Computed values

A neutral S vacancy (site 6 of 10) in Ta3NbMoS10 (space group R3m) (45-atom cell, from the pure elements) was studied in LDA (remark: doubtful: it includes the strain energy of another functional's geometry), where its E_form equals 3.14 eV.

The (11-20) surface of FeCo2Ni (space group R3m) (7.4 Å film) was studied in HSE06, where its calculated band gap equals 0.00 eV.

orthorhombic HfCa₂O₄ (100) (space group Pbam) (8.5 Å thin film) was studied in vdW-DF-C09, where its EA equals 3.15 eV.

A neutral Cd vacancy defect (Vac_Cd) in a sheet of cadmium iodide (CdI₂) (36 atoms per supercell) was studied in mBEEF, where its ionization potential (IP) equals 6.90 eV.

A Cr dopant on a Nb site (Cr_Nb) (site 1 of 2) in niobium trisulfide-I (1 out of 8) was studied in HSEsol, where its calculated largest gap near EF equals 1.042 eV, its calculated occupied-unoccupied gap equals 1.042 eV, its net spin magnetisation per cell equals 3 μ_B and its highest spin magnetic moment among all atomic sites equals 2.893 μ_B. Measurements on undoped NbS3 (P-1) find a band gap of 1.0 eV (photoconduction edge).

Within WC, tetragonal NiTa₈ (110) (space group I4/mmm) (13.5 Å thin film) is found to have a near-Fermi-level density of states (DOS, window half-width ≈ 0.2 eV) of 1.102 states/eV per atom.

Within sX-LDA, monoclinic KTeOF₃ (space group P2₁) is found to have a calculated largest gap near EF of 5.493 eV and a calculated occupied-unoccupied gap of 5.493 eV.

Within PBEsol+D3, the (001) surface of K2SCl6 (space group C2/m) (11.1 Å film) (remark: doubtful: it includes the strain energy of another functional's geometry) is found to have a γ_surf of 0.27 J m⁻².

Within r²SCAN, rhombohedral Cr₄V₃ (112̄0) (space group R3m) (8.1 Å thin film) is found to have a near-Fermi-level density of states (DOS, window half-width ≈ 0.2 eV) of 0.923 states/eV per atom.

Within r²SCAN, orthorhombic Al₄Ba₄P₄ON (space group Cmmm) is found to have an E_f of -1.13 eV atom⁻¹.

cubic InIr₄Se₈ (space group F4̄3m) was studied in MS-PBEl, where its near-Fermi-level density of states (DOS, window half-width ≈ 0.4 eV) equals 0.506 states/eV per atom.

SrPbCa2Zn2S6 (space group Amm2) was studied in r²SCAN (remark: doubtful: the cell and its end members may not have kept one structure), where its energy relative to the composition-weighted average of PbCaZnS₃ and SrCaZnS₃ in their Cmcm forms equals 0.320 meV/atom.